We ran DFT-LDA on lonsdaleite Si (+2.4% uniaxial strain along [1-100]) (remark: doubtful: the gap is so narrow that the bands may be crossed or inverted) and found that its calculated Eg^dir is 0.605 eV. Experimentally, unstrained Si (diamond structure, Fd-3m) has a smallest direct gap of 3.35 eV (at Gamma point).

We ran GGA-PBE on monoclinic CoZrHfP (P21/m) and found that its density of states within about 0.2 eV of the Fermi energy is 0.788 states/eV per atom.

When hexagonal Cu10HfSr (P6/mmm) is calculated with GGA-PBEsol (remark: without LO-TO splitting), the highest optical phonon frequency at Γ is 314 cm-1.

We ran GGA-PBEsol on cubic ordered Ge0.75Sn0.25 (Fm-3m) and found that its a-axis lattice constant is 6.867 angstrom, its density is 6.904 g/cm3 and its mean nearest-neighbour distance is 2.974 angstrom.

We ran r²SCAN on hexagonal ordered Si0.5Ge0.5 (P63/mmc) (remark: doubtful) and found that its bulk modulus is 83 GPa.

We ran GGA-PBE on GaTiTaO6 (P42nm) (at 7.5 GPa) and found that its hole effective mass (harmonic mean over directions) is 1.808 m₀.

When hexagonal RhRu3 (P-6m2) (-1.5% biaxial strain in the (0001) plane) is calculated with GGA-PBE, the lowest optical phonon frequency at Γ (imaginary shown as negative) is 122.1 cm-1.

We ran MEAM (force field) on L12 Cu3Pd (started as P4/mmm (form 2)) and found that its energy per atom referenced to form 1 in space group P4/mmm is 3.33 meV atom⁻¹.

When orthorhombic HFeSe2 (Pnnm) (-1% biaxial strain in the (001) plane) is calculated with GGA-PBE, the atomic volume is 14.1 Å3/atom.

When cubic Ru (Fm-3m) is calculated with r²SCAN, the density of states within about 0.4 eV of the Fermi energy is 1.069 states/eV per atom.

When orthorhombic TaBiO4 (Cmmm) is calculated with MACE-MPA-0 (machine-learned potential), the atomic volume is 14.6 Å3/atom. When TaBiO4 (Pnna) is measured, the volume is 13.72 Å³/atom (diffraction).

We ran GGA-PBE on Ni4GeSi3 (P21) and found that its density of states within about 0.4 eV of the Fermi energy is 0.413 states/eV per atom.

When a 2D sheet of PtTaS4 (+4.5% biaxial strain in its plane) is calculated with GGA-PBE (remark: without LO-TO splitting), the highest optical phonon frequency at Γ is 314 cm-1.

When orthorhombic ordered Cd0.375Zn0.625 (Pmm2) (at 3 GPa) is calculated with DFT-LDA (remark: doubtful: it relaxed to a cell whose proportions differ from the given one's by over 8%), the atomic volume is 16.0 Å3/atom.

We ran GGA-PBEsol on rhombohedral BiInAu4 (R3) (-3% biaxial strain in the (0001) plane) and found that its a-axis lattice constant is 5.394 angstrom, its cell parameter along the c axis is 14.16 angstrom, its density is 15.52 g/cm3, its mean nearest-neighbour distance is 2.840 angstrom, its shortest bond length from Au to its first coordination sphere is 2.776 angstrom and its maximum distance from Au to its first-shell neighbors is 3.591 angstrom.

We ran r²SCAN on rhombohedral AlGaO3 (R-3) (at 3 GPa) and found that its calculated band gap is 5.02 eV. Measurements on AlGaO3 (alloy, R-3c) find a band gap of 6.45 eV (film, XPS energy-loss onset).

We ran GGA-PBEsol on MgCd5Se5Te (Cm) and found that its hole effective mass (harmonic mean over directions) is 0.209 m₀.

When rhombohedral ordered AlP0.5As0.5 (R3m) (+2.4% biaxial strain in the (0001) plane, other dimensions held) is calculated with GW (G0W0 from PBE), the calculated Eg^dir is 2.572 eV.

When NaZnVF6 (P42nm) is calculated with r²SCAN, the magnetic moment is 0.22 μ_B/atom.

When orthorhombic AgPt2IrMo4 (Pmm2) (+0.75% biaxial strain in the (001) plane) is calculated with MACE-MPA-0 (machine-learned potential), the energy difference ΔE with respect to the unstrained lattice is 2.732 meV atom⁻¹ and the mean in-plane normal stress in the tension-positive convention is 3.714 GPa.

When orthorhombic ZnCdSeTe (Pmm2) (+2% biaxial strain in the (001) plane) is calculated with rev-vdW-DF2, the atomic volume is 30.0 Å3/atom.

We ran GGA-PBEsol on Al2TaNbO8 (Cm) (+1% uniaxial strain along [100]) and found that its energy difference ΔE with respect to the unstrained lattice is 0.609 meV atom⁻¹ and its axial stress under uniaxial loading (tensile positive) is 1.753 GPa.

When hexagonal close-packed Pt is calculated with EAM (force field) (remark: doubtful: it relaxed to a cell whose proportions differ from the given one's by over 8%), the atomic volume is 15.4 Å3/atom. Measurements on Pt (Fm-3m) find a volume of 15.09 Å³/atom (diffraction).

When Eu3Ga (Fm-3m) is calculated with SevenNet-l3i5 (machine-learned potential), the lowest optical phonon frequency at Γ (imaginary shown as negative) is 32.24 cm-1.